Simulation summary

1. Sr2LaRuO6 (space group R-3), neutral O vacancy, 30-atom cell: r2SCAN (remark: not the ground state) theoretical largest energy gap near the Fermi level 0.431 eV, theoretical gap between the highest occupied and lowest unoccupied levels 0.000 eV
2. stishovite (SiO2), point defect F_{O}, doped with 6.25% fluorine: PBEsol theoretical largest energy gap near the Fermi level 4.261 eV, theoretical gap between the highest occupied and lowest unoccupied levels 0.000 eV [experiment: undoped SiO2 (P42/mnm): optical gap = 8.75 eV (single crystal, 290 K, optical absorption threshold)]
3. CuPt-ordered Ga2PAs: PBE theoretical largest energy gap near the Fermi level 0.718 eV, theoretical gap between the highest occupied and lowest unoccupied levels 0.718 eV [experiment: GaP0.5As0.5 (alloy, F-43m): band gap = 2.05 eV]
4. PbCdSeTe (space group R3m), neutral Se-on-Te antisite, under +3% of biaxial strain in the (0001) plane (on the ordered crystal's own axes), 28-atom cell: HSE06@PBE theoretical largest energy gap near the Fermi level 0.568 eV, theoretical gap between the highest occupied and lowest unoccupied levels 0.568 eV
5. SnGe3Si2N8 (space group Pm, no. 6), point defect Sn_{Si}^{0} (site 2 of 2), supercell of 42 atoms: LDA theoretical largest energy gap near the Fermi level 2.140 eV, theoretical gap between the highest occupied and lowest unoccupied levels 2.140 eV
6. Al10CuLiO16 (space group P2/m, no. 10), point defect F_{i}^{0}, supercell of 28 atoms: r²SCANh (remark: doubtful: the run may have ended in a false, metastable or unconverged electronic or spin state) theoretical largest energy gap near the Fermi level 3.749 eV, theoretical gap between the highest occupied and lowest unoccupied levels 0.000 eV, net spin magnetization integrated over the cell 0.003 μB, maximum local spin moment 0.054 μB
7. α-cristobalite-like CO2 (space group P4_12_12, no. 92): PBEsol theoretical largest energy gap near the Fermi level 6.483 eV, theoretical gap between the highest occupied and lowest unoccupied levels 6.483 eV
8. FeBi2LaO6 (space group R3, no. 146), point defect Ge_{Bi} (6-fold site), 1/6 substitution: PBEsol theoretical largest energy gap near the Fermi level 0.701 eV, theoretical gap between the highest occupied and lowest unoccupied levels 0.000 eV
9. BiAg2O3 (space group Pc, no. 7): HSE06 (remark: doubtful) theoretical largest energy gap near the Fermi level 1.401 eV [experiment: BiAg2O3 (Pnn2): optical gap = 1.25 eV (roughly, at an unstated temperature, by spectroscopic ellipsometry, on a polycrystal)]
10. Mg2GeSiO6 (space group R3, no. 146), point defect Mg_{Ge}^{0}, supercell of 40 atoms: HSEsol theoretical largest energy gap near the Fermi level 5.350 eV, theoretical gap between the highest occupied and lowest unoccupied levels 0.227 eV, net spin magnetization integrated over the cell 2 μB, maximum local spin moment 0.216 μB
11. Mn3CdLi2O8 (space group R-3m, no. 166), point defect Be_{Li}, 1/4 substitution: PBE theoretical largest energy gap near the Fermi level 0.831 eV, theoretical gap between the highest occupied and lowest unoccupied levels 0.000 eV
12. calcite-type CdCO3, point defect B_{C}, doped with 25% boron: PBEsol theoretical largest energy gap near the Fermi level 2.700 eV, theoretical gap between the highest occupied and lowest unoccupied levels 0.000 eV